First-principles data

- chalcopyrite Ga0.5Al0.5N: PBE0@PBE theoretical energy gap 4.64 eV
- nickel disilicide [Fm-3m]: DFT-PBE theoretical energy gap 0.00 eV
- Ni2 Pt1 Ru1 Si4 [Pm]: revPBE theoretical energy gap 0.00 eV
- dhcp palladium [P63/mmc]: revPBE theoretical energy gap 0.00 eV [lab value: Pd (phase not stated): band gap 0 eV (a metal, no gap)]
- GaBP2 [P3m1]: GW (G₀W₀@PBEsol) theoretical energy gap 0.99 eV
- MgInH3 [Pm-3m]: DFT-PBE theoretical energy gap 0.00 eV
- Br2 Cs1 I1 Sn1 [P4/mmm]: MS2 theoretical energy gap 0.33 eV [lab value: Br2 Cs1 I1 Sn1 (alloy, Pm-3m): band gap 1.65 eV (optical absorption onset)]
- ordered Hf0.5Zr0.5CrCN [P3m1], superlattice with 1/1 periodicity: PW91 (remark: not the ground state) theoretical energy gap 0.00 eV
- wurtzite HgSe [P63mc]: LAK theoretical energy gap 0.00 eV [lab value: HgSe (F-43m): band gap 0.0 eV (zero-gap material)]
- As2 Bi1 Ga3 [I-4m2]: hybrid DFT (HSE06) theoretical energy gap 0.00 eV
- Co4 Ir1 Pd1 Pt2 [P2/m], superlattice with 1/1 periodicity: DFT (LDA) theoretical energy gap 0.00 eV
- Al3 As4 Ga3 P2 [Pmn21], superlattice with 2/2 periodicity: HSE06@PBE theoretical energy gap 2.09 eV
- CsCl-type rubidium bromide: PBE0@PBE theoretical energy gap 5.97 eV [lab value: RbBr (rocksalt, Fm-3m): band gap 7.4 eV]
- Bi2SeTe2, sheet: HSEsol theoretical energy gap 1.50 eV
- ordered Hf0.25Zr0.25Ti0.5Ge [P2/m], superlattice with 2/2 periodicity: DFT-PBE theoretical energy gap 0.00 eV
- ScCdInC2 [P-4m2]: DFT-PBEsol theoretical energy gap 0.27 eV
- ordered Sr0.5Ba0.5HfO3 [P4/mmm]: DFT-PBEsol theoretical energy gap 3.63 eV
- MoVS2TeSe [P3m1], 2 + 2 superlattice: LAK theoretical energy gap 0.00 eV
- Cl2 In1 Y1, nanosheet, 2L, θ = 180°, Cl atop Cl: LDA (VWN) theoretical energy gap 0.00 eV
- BiSbSe2Te, sheet, two layers, turned 180°, Se over Se: HSEsol theoretical energy gap 1.12 eV
- cubic SrTiO3 [Pm-3m]: DFT-PBEsol theoretical energy gap 1.85 eV [lab value: band gap 3.2 eV (cubic perovskite)]
- Se1 Te1 W1, nanosheet, bilayer, one layer rotated by 180°, Se at the hollow site: DFT (LDA) theoretical energy gap 0.90 eV
- CuAu-I-type GaSb0.5As0.5, superlattice with 1/1 periodicity: B3LYP (remark: doubtful: the run may have ended in a false, metastable or unconverged electronic or spin state) theoretical energy gap 0.00 eV [lab value: GaSb0.5As0.5 (alloy, F-43m): band gap 0.81 eV]
- tungsten diselenide, nanosheet: r2SCAN+rVV10 theoretical energy gap 1.74 eV
- B4 Co1 Fe1 Pd1 Pt1 [Pm], superlattice with 1/1 periodicity: DFT (LDA) theoretical energy gap 0.00 eV
- Ag1 Na1 O1 [Pmmm], superlattice with 1/1 periodicity: DFT-PBEsol theoretical energy gap 0.00 eV
- Ir2Cu3Ni3 [P2/m], 1 + 1 superlattice: DFT-PBE theoretical energy gap 0.00 eV
- S1 Se1 Ti1, nanosheet, parallel-stacked bilayer, Se on top of Ti: DFT (r2SCAN) theoretical energy gap 0.00 eV
- Pd4SnPbGe2 [Pm], 1 + 1 superlattice: DFT (r2SCAN) theoretical energy gap 0.00 eV
- WS2, sheet, two layers, turned 180°, S over S: rev-vdW-DF2 theoretical energy gap 1.66 eV
- ordered Mn3In0.5Ga0.5C [R-3m], superlattice with 2/2 periodicity: DFT-PBEsol theoretical energy gap 0.00 eV
- ordered Cd0.5Hg0.5S [P3m1], superlattice with 1/1 periodicity: DFT (LDA) (remark: doubtful: the gap is so narrow that the bands may be crossed or inverted) theoretical energy gap 0.12 eV